{"formula": "tetragonal perovskite strontium hafnate", "xc": "LDA", "volume per atom [Å³ per atom]": 13.1}
{"formula": "WNbCuAl5", "sg": "P4/mmm", "xc": "GGA-PBE", "volume per atom [Å³ per atom]": 15.3}
{"formula": "YScSi2O7", "sg": "C2", "case": "+1.2% biaxial strain in the (001) plane", "xc": "GGA-PBEsol", "volume per atom [Å³ per atom]": 12.2}
{"formula": "δ′-niobium nitride", "xc": "PET-MAD-S 1.6 (machine-learned potential)", "volume per atom [Å³ per atom]": 10.7, "measured": "volume = 10.55 Å³/atom (diffraction)"}
{"formula": "In2ScAlO6", "sg": "Cm", "case": "uniaxially strained by -2% along [100]", "xc": "PET-OMat-S+D3(BJ) (machine-learned potential)", "volume per atom [Å³ per atom]": 11.9}
{"formula": "lisitsynite (KBSi2O6)", "case": "uniaxially strained by -3% along [001]", "xc": "PET-OMat-S+D3(BJ) (machine-learned potential)", "volume per atom [Å³ per atom]": 12.1, "measured": "unstrained KBSi2O6 (P212121): volume = 12.23 Å³/atom (diffraction)"}
{"formula": "GeSc2Se2Te2", "sg": "I-4m2", "xc": "GGA-PBE", "volume per atom [Å³ per atom]": 26.5}
{"formula": "anti-CdCl2-type cesium oxide", "sg": "R-3m", "case": "-2.25% (0001) biaxial strain", "xc": "GGA-PBEsol", "volume per atom [Å³ per atom]": 33.1, "measured": "unstrained Cs2O (R-3m): volume = 33.10 Å³/atom (diffraction)"}